With DFT (r2SCAN), we obtain for lutetium rhodium fluoride (LuRhF6) (space group R-3) (remark: without LO-TO splitting) a maximum zone-center phonon frequency (no LO-TO splitting) of 615 cm^-1. Calculations on scandium aluminum nitride (Sc5AlN6) (space group P-3m1) with DFT (r2SCAN) yield a calculated VBM–CBM gap of 0.49 eV. With hybrid DFT (HSE06), we obtain for V4TiO8 (space group C2/m) (on the lattice of Al4TiO8) a calculated VBM–CBM gap of 1.78 eV. With DFT (r2SCAN), we obtain for magnesium cadmium mercury sulfide (MgCd3Hg2S6) (space group P3m1) (remark: without LO-TO splitting) a maximum zone-center phonon frequency (no LO-TO splitting) of 365 cm^-1. Calculations on copper cadmium indium selenide (CuCd2InSe4) (space group Cm) (biaxially strained by +2% in the (010) plane) with DFT (LDA) yield a lowest ω_opt(Γ) (< 0 if imaginary) of 37.94 cm^-1. With HSE06+D3, we obtain for calcium indium sulfide (Ca2In2S5) (space group P-3m1) (biaxially strained by -1.6% in the (0001) plane) a calculated minimum direct energy gap of 1.856 eV, an energy relative to the unstrained structure of 4.358 meV atom⁻¹ and a mean in-plane stress σ∥ (positive = tensile) of -1.710 GPa. Calculations on TeO2 (tellurium(IV) oxide) (space group C2) with DFT (PBEsol) yield a volume per atom of 14.9 Å3/atom. In the lab, TeO2 (P41212) shows a volume of 14.66 Å³/atom (diffraction). With BEEF-vdW, we obtain for Ag2HgSnS2Se2 (space group Fmm2) (biaxially strained by +2.4% in the (001) plane) a volume per atom of 28.5 Å3/atom. With MACE-MPA-0 (machine-learned potential), we obtain for Ga2CO (space group R-3m) (remark: without LO-TO splitting) a maximum zone-center phonon frequency (no LO-TO splitting) of 518 cm^-1. With PET-OMat-S (machine-learned potential), we obtain for ordered Sc0.75Ga0.25N (space group Pmmm) (biaxially strained by +2.4% in the (010) plane) a volume per atom of 11.5 Å3/atom. With DFT (r2SCAN), we obtain for Mo2BSn (space group P63/mmc) a density of states within about 0.2 eV of the Fermi energy of 0.600 states/eV per atom. Calculations on Y2C (yttrium hypocarbide) (space group P-3m1) with DFT (LDA) yield a density of states within about 0.2 eV of the Fermi energy of 1.030 states/eV per atom and an average band velocity magnitude at EF of 2.277 10⁵ m/s. With MACE-MPA-0 (machine-learned potential), we obtain for intermetallic VCo (space group Cmmm) a Γ-point frequency of the computational cell's topmost phonon branch of 239.0 cm^-1. With DFT (r2SCAN), we obtain for HgCd4STe4 (space group R3m) (biaxially strained by -0.8% in the (0001) plane) a lowest ω_opt(Γ) (< 0 if imaginary) of 17.28 cm^-1. With PET-OMat-S (machine-learned potential), we obtain for calcium mercury iodide (CaHgI2) (space group R-3m) a modulus of rigidity (Hill average) of 2.51 GPa, a Hill-averaged Young's modulus of 6.31 GPa, a C11 of 17.01 GPa, a C12 of 4.01 GPa, a C13 of 0.98 GPa and a C33 of 3.71 GPa. With HSE06+D3(BJ), we obtain for Ag2Ga2S3Se (space group R3m) (at the lattice parameters of In2Ga2S3Se) a calculated VBM–CBM gap of 0.00 eV. With DFT (PBEsol), we obtain for intermetallic AuCuCoSn (space group P3m1) a C13 of 90.89 GPa, a C33 of 184.8 GPa, a C44 of 36.94 GPa, a free-carrier plasma energy averaged over all directions of 3.948 eV, a free-carrier plasma energy in the ab plane of 4.143 eV and a c-axis Drude plasma frequency of 3.526 eV. With BEEF-vdW, we obtain for PtNb2S4Se2 (space group C2/m) a volume per atom of 22.2 Å3/atom. With PET-OMAD-S (machine-learned potential), we obtain for Al2Ga2PAs3 (space group Pmm2) (remark: without LO-TO splitting) a maximum zone-center phonon frequency (no LO-TO splitting) of 408 cm^-1. With DFT (PBEsol), we obtain for lead germanide (Pb2Ge3) (space group R3m) a volume per atom of 29.8 Å3/atom. Calculations on Ga2SiS (space group I-42d) (+2% strain applied along the [100] axis) with PET-OMat-S (machine-learned potential) yield an energy relative to the unstrained structure of 1.874 meV atom⁻¹ and a σ (uniaxial, tension positive) of 1.365 GPa. Calculations on scandium gallium aluminum nitride (ScGa2Al2N5) (space group R3m) (ε_biax = +1% in the (0001) plane, all other strains zero) with DFT (r2SCAN) yield a calculated minimum direct energy gap of 2.934 eV. Calculations on Sr3Ca5N4F4 (space group Cm) with DD-r2SCANH yield a calculated VBM–CBM gap of 3.53 eV. With DFT (r2SCAN), we obtain for strontium silver gold oxide (Sr2AgAuO4) (space group C2/m) a conduction-band effective mass of 0.37 mₑ.